DFT results

PBE predicts that Cs2CuInCl6 (Fm-3m, #225) has a calculated E_gap of 0.00 eV.

LDA gives Sc2YAl3O9 (Cmmm, #65) (at 2 gigapascals) a calculated E_gap of 1.55 eV.

PBEsol gives ZrTiO4 (Cmmm) (-2% biaxial strain in the (001) plane) a calculated E_gap of 2.12 eV. As measured, unstrained ZrTiO4 (alloy, Pbcn) has a band gap of 3.65 eV (diffuse reflectance at room temperature).

PBEsol predicts that Ti3WIrCu5 (Amm2, #38) (at 4 gigapascals) has a calculated E_gap of 0.00 eV.

r2SCAN gives ordered Ge0.25Si0.75 (R3m, #160) (+2% isotropic strain within the (0001) plane) a calculated E_gap of 0.65 eV.

PBEsol gives ordered W0.375Mo0.625N (Pmm2, #25) (Pmm2 ordered phase, 56% dissimilar pairs) a calculated E_gap of 0.00 eV.

GW (G₀W₀@PBE) predicts that ordered W0.5Mo0.5S2 (Pm, #6) has a calculated E_gap of 1.24 eV. In the lab, W0.5Mo0.5S2 (alloy, P63/mmc) shows a band gap of 1.4 eV (photoluminescence at ambient conditions).

revPBE gives Hf2ZrCN2 (P-3m1, #164) a calculated E_gap of 0.00 eV.

PBE+SOC predicts that LiLaIn6 (P4/mmm, #123) has a calculated E_gap of 0.00 eV.

HSE06@PBE gives Te2MoO9 (Cmmm) a calculated E_gap of 1.48 eV.

HSE06@PBE predicts that InAlO3 (R3c, #161) has a calculated E_gap of 3.80 eV.

HSE06@PBE predicts that CdZnSSe (P3m1, #156) (sheared by +1.12% between the [0001] and [11-20] axes) has a calculated E_gap of 1.42 eV. Measurements on Cd0.5Zn0.5S0.5Se0.5 (wurtzite, P63mc) find a band gap of 2.45 eV (film, 300 K, optical transmission).